Simulation summary

With r2SCAN+U, we obtain for Na2Ca3V2F12 (C2/m) a net magnetic moment μ of 0.00 μB per atom.
Calculations on Zr2OsTe2 (P-3m1) with r2SCAN+rVV10 yield an E_form of -0.40 eV atom⁻¹.
Calculations on RbIO₃ (R3m) with PBE yield an average volume per atom of 20.0 Å3/atom. As measured, RbIO3 (Pm-3m) has a volume of 18.47 Å³/atom (diffraction).
Calculations on MgMn₄BeAs₄ (P222) with r²SCAN yield a net magnetic moment μ of 0.00 μB per atom.
With r²SCAN, we obtain for Mo₃Al₈ (C2/m) an E_form of -0.37 eV atom⁻¹.
With HSE06, we obtain for LaLuAl2O6 (R32) a calculated Eg (direct) of 6.66 eV, a density ρ of 7.40 g/cm^3 and an energy relative to competing phases of 55 meV/atom.
With HSE06, we obtain for Ba5Te3F4 (P4/mmm) a calculated band gap of 2.22 eV.
Calculations on half-Heusler YPdBi with r2SCAN+rVV10 yield an E_form of -1.05 eV atom⁻¹.
Calculations on K₂Be₂MnTe₄ (I222) with r²SCAN yield a net magnetic moment μ of 0.00 μB per atom.
With HSE06, we obtain for CsLi₂SbS₄ (I-42m) a calculated band gap of 3.28 eV.
With r2SCAN+U, we obtain for Ni₂P₂O₇ (P-31m) a net magnetic moment μ of 0.00 μB per atom.
With r²SCAN, we obtain for CuNi₃O₄ (Cmmm) an average volume per atom of 9.2 Å3/atom.